- PbGdFeTiO6 (Pc, No. 7): HSE06, on the structure from r2SCAN, of the electrons alone, at long wavelengths birefringence in HSE06 0.015, refractive index in HSE06 2.431
- IrAsS (Pbca, No. 61): HSE06, on the structure from r2SCAN+rVV10, of the electrons alone, at long wavelengths birefringence in HSE06 0.028, refractive index in HSE06 3.543
- lead(IV) sulfide (C2/c, No. 15): HSE06, on the structure from r2SCAN+rVV10, of the electrons alone, at long wavelengths birefringence in HSE06 0.328, refractive index in HSE06 2.956
- LiPtSbS3 (P212121, No. 19): HSE06, on the structure from r2SCAN+rVV10, of the electrons alone, at long wavelengths birefringence in HSE06 0.273, refractive index in HSE06 2.971
- 2H-molybdenum diselenide: HSE06, on the structure from r2SCAN+D4, of the electrons alone, at long wavelengths birefringence in HSE06 1.474, refractive index in HSE06 3.549; vs expt.: size of the birefringence = 1.44 (layered, uniaxial, at 1550 nm, optically negative, spectroscopic ellipsometry), refractive index = 4.22
- SiTe2 (I-42d): HSE06, on the structure from r2SCAN+rVV10, of the electrons alone, at long wavelengths birefringence in HSE06 0.025, refractive index in HSE06 2.782
- tuite (tricalcium phosphate): HSE06, on the structure from r2SCAN, of the electrons alone, at long wavelengths birefringence in HSE06 0.021, refractive index in HSE06 1.711; vs expt.: refractive index = 1.701 (at 589 nm, in the basal plane, immersion method); Ca3(PO4)2 (α, P21/c): size of the birefringence = 0.003
- cubic pyrochlore bismuth pyrotitanate: HSE06, on the structure from r2SCAN+rVV10, of the electrons alone, at long wavelengths birefringence in HSE06 0.000, refractive index in HSE06 2.576